Within HSE06 hybrid DFT, Ag2TeI6 (C2, no. 5) is found to have a computed smallest direct band-gap energy Eg,dir of 2.03 eV.
Within r2SCAN meta-GGA, Fe2MoGa (Fm-3m, no. 225) is found to have a ΔHf of -0.01 eV/atom.
LuAgAl (P-62m, no. 189) was studied in r2SCAN meta-GGA, where its volumetric mass density equals 8.50 g/cm^3, its E_coh equals 3.96 eV/atom and its DOS at EF equals 0.47 per eV per atom.
Within r²SCAN+rVV10, RbZn4As3 (P4/mmm, no. 123) is found to have a shear modulus G of 23.6 GPa and a Young's modulus of 59.5 GPa.
Within the Bethe-Salpeter equation (on r²SCAN's bands), Li2SiF6 (P21212, no. 18) (gap: HSE06) is found to have a Bethe-Salpeter binding energy Eb of the first singlet exciton of 2.130 eV and a singlet–triplet exchange splitting of the lowest exciton of 296.2 meV.
Within HSE06 hybrid DFT, LiSmS2 (R-3m, no. 166) (remark: 4f levels left out) is found to have a computed band gap of 2.57 eV.
BaPd (Cmcm, no. 63) was studied in r²SCAN+rVV10, where its volume per atom equals 29.8 Å3/atom.
Ca3Pb4Hg3S10 (Pm) was studied in r2SCAN meta-GGA, where its volumetric mass density equals 6.24 g/cm^3, its decomposition energy (negative if stable) equals 50 meV per atom and its E_coh equals 3.45 eV/atom.
Within r²SCANh, MgBe2H6 (C2/m, no. 12) is found to have a net spin moment of 0.00 Bohr magnetons per atom.
Within G0W0 from r²SCAN, Ba2AlH7 (C2/c, no. 15) (gap: G0W0, wavelength: 589, thickness: 500) is found to have a computed G0W0 band gap used for the scissor correction of the spectrum of 5.06 eV.
Within r²SCAN+U, pyroxene SrMnGe2O6 is found to have a computed band gap of 1.97 eV. In experiments on it, the band gap is 3.39 eV (powder, diffuse reflectance).
Within GGA-PBE, K2Ni3Te4 (R-3m, no. 166) is found to have a volumetric mass density of 4.62 g/cm^3, a decomposition energy (negative if stable) of 31 meV per atom and an E_coh of 3.29 eV/atom.